{"compound": "orthorhombic Ba2Cu3S5", "space_group": "Cmmm, no. 65", "system": "ε_biax = +1% in the (001) plane", "method": "WC", "near-Fermi-level density of states (DOS, window half-width ≈ 0.2 eV) [states/eV per atom]": 0.386, "strain energy [meV/atom]": 2.574, "average in-plane stress (tensile positive) [GPa]": 1.750}
{"compound": "monoclinic In2ZrF6", "space_group": "C2/m, no. 12", "method": "r²SCAN", "formation enthalpy [eV per atom]": -3.04}
{"compound": "rhombohedral Mg3AlGaS6", "space_group": "R3m, no. 160", "method": "r2SCAN+D4", "remark": "doubtful", "direction-averaged optical dielectric constant": 5.323, "directionally averaged long-wavelength refractive index": 2.307}
{"compound": "tetragonal Li2AgBiS4", "space_group": "I-42m, no. 121", "method": "optPBE-vdW", "atomic volume [Å3/atom]": 23.6}
{"compound": "rhombohedral MgIn2GeO6", "space_group": "R-3, no. 148", "method": "LDA", "remark": "doubtful: it includes the strain energy of another functional's geometry", "formation enthalpy [eV per atom]": -2.12}
{"compound": "alpha-tin", "space_group": "Fd-3m, no. 227", "system": "ε_biax = +4.5% in the (001) plane", "experiment": "unstrained Sn (Fd-3m): volume = 34.19 Å³/atom (diffraction)", "method": "PBEsol+D3(BJ)", "atomic volume [Å3/atom]": 34.9}
{"compound": "tetragonal InScB2P4", "space_group": "I-42m, no. 121", "method": "rVV10", "remark": "doubtful: the gap is so narrow that the bands may be crossed or inverted", "calculated E_gap [eV]": 0.05}
{"compound": "tetragonal Rb2AgIrCl6", "space_group": "I4/m, no. 87", "method": "HSE", "C33 [GPa]": 27.26, "C44 [GPa]": 5.92, "νH": 0.395, "vL (polycrystal) [km s⁻¹]": 2.864, "polycrystalline transverse sound velocity [km s⁻¹]": 1.193, "Debye temperature from elastic constants [K]": 135.1}
{"compound": "orthorhombic Ba4Hf3TiO12", "space_group": "Amm2, no. 38", "method": "MACE-MPA-0 (machine-learned potential)", "lowest Γ-point phonon frequency excluding acoustic modes (imaginary reported as negative) [cm^-1]": 57.33}
{"compound": "ScGaAl2N4", "space_group": "P3m1", "method": "PET-OMat-S (machine-learned potential)", "G_Hill [GPa]": 83.85, "Young's modulus E in the Hill approximation [GPa]": 215.2, "C11 [GPa]": 298.5, "C12 [GPa]": 107.4, "C13 [GPa]": 96.88, "C33 [GPa]": 288.7}
{"compound": "rhombohedral Bi2SeS", "space_group": "R3m, no. 160", "method": "LDA", "atomic volume [Å3/atom]": 25.2}
{"compound": "tetragonal Fr3LaF6", "space_group": "I4/m, no. 87", "method": "r²SCAN", "formation enthalpy [eV per atom]": -3.46}
{"compound": "orthorhombic Au2ZnSiS4", "space_group": "Pmn2_1, no. 31", "system": "ε_biax = -1.2% in the (001) plane", "method": "r2SCAN0", "calculated E_gap [eV]": 3.40}
{"compound": "hexagonal ZrAuZn4", "space_group": "P6/mmm, no. 191", "method": "OFR2", "near-Fermi-level density of states (DOS, window half-width ≈ 0.2 eV) [states/eV per atom]": 0.396}
{"compound": "tetragonal Sc3CoPd2", "space_group": "P4/mmm, no. 123", "method": "r²SCAN", "bulk modulus K [GPa]": 113}
{"compound": "triclinic In5GaAl2O12", "space_group": "P1, no. 1", "method": "r²SCAN", "lowest Γ-point phonon frequency excluding acoustic modes (imaginary reported as negative) [cm^-1]": 111.0, "direction-averaged optical dielectric constant": 3.962, "directionally averaged long-wavelength refractive index": 1.991}
{"compound": "tetragonal Al5P3As2", "space_group": "I-4m2, no. 119", "method": "r²SCAN", "calculated direct band gap [eV]": 1.970}
{"compound": "monoclinic Cu2ZnGeSeSTe2", "space_group": "Cm, no. 8", "method": "MACE-MPA-0 (machine-learned potential)", "formation enthalpy [eV per atom]": -0.29}
{"compound": "tetragonal PbS2 (lead(IV) sulfide)", "space_group": "I4/mcm, no. 140", "method": "r²SCAN", "lattice constant a [Å]": 6.153, "c [Å]": 7.553, "density [g/cm^3]": 6.303, "mean distance to the closest neighbouring atom [Å]": 2.418}
{"compound": "Hg3ZnS4", "space_group": "R3m", "method": "HISS", "calculated direct band gap [eV]": 1.249, "harmonic average of the effective mass of holes over crystal directions [m_e]": 0.279}
{"compound": "triclinic Rb2As2Cl3F5", "space_group": "P1, no. 1", "method": "HSE", "remark": "doubtful: it includes the strain energy of another functional's geometry", "ΔH_mix relative to RbAsF4 (C2) and RbAsCl4 (C2) [meV/atom]": -12.16}
{"compound": "rhombohedral LiCa2AgBr6", "space_group": "R3, no. 146", "method": "GGA-PBEsol", "bulk modulus K [GPa]": 29}
{"compound": "RbInO2", "space_group": "R-3m", "method": "evGW0@PBEsol", "calculated direct band gap [eV]": 3.906}
{"compound": "In3Ga2P4As", "space_group": "Imm2", "system": "-0.5% biaxial strain in the (001) plane", "method": "GGA-PBEsol", "calculated direct band gap [eV]": 0.530}